RbSm3F10 (Fm-3m): theory against experiment

Volume
- calculated, r2SCAN: 14.94 Å³/atom
- experiment: 14.89 Å³/atom (293 K, diffraction)